DFT results

According to DFT-r2SCAN, CGaHfNb (P-3m1) has a ΔH_f of -0.7 eV per atom.

At the DFT-PBEsol level, Al3CoCu2 (C2/m) shows a ρ_calc of 6.022 g/cm³, a mean distance to the closest neighbouring atom of 2.494 Å, a cell length a of 8.219 Å, a unit cell dimension b of 5.809 Å, a cell parameter along the c axis of 6.476 Å and an angle between the a and c axes of the conventional cell of 107.7 °.

According to MACE-MPA-0 (machine-learned potential), CdKNaS2 (P2/c) has a cell volume per atom of 34 Å³ per atom.

According to DFT-r2SCAN, AlAs3Ga3P (Pmm2) (+3% biaxial strain in the (001) plane, other dimensions held) (remark: doubtful) has a static relative permittivity of 13.

According to DFT-HSE06, Ag4KRb3Se4 (I4mm) has a frequency of the lowest Γ-point optical mode (negative values denote imaginary frequencies) of 36.52 cm^-1.

At the r2SCAN+rVV10 level, GaInO8P2 (C2) (remark: doubtful) shows a directionally averaged hole effective mass (harmonic mean) of 3.400 m₀.

At the SevenNet-0 (machine-learned potential) level, HgMg3Se4 (Cmmm) shows a B_0 of 61 GPa.

At the DFT-r2SCAN level, K2O7SrTa2 (I4/mmm) (at 9 GPa) shows a cell volume per atom of 13 Å³ per atom. Measurements on K2O7SrTa2 (I4/mmm) at ambient pressure find a volume of 14.42 Å³/atom (diffraction).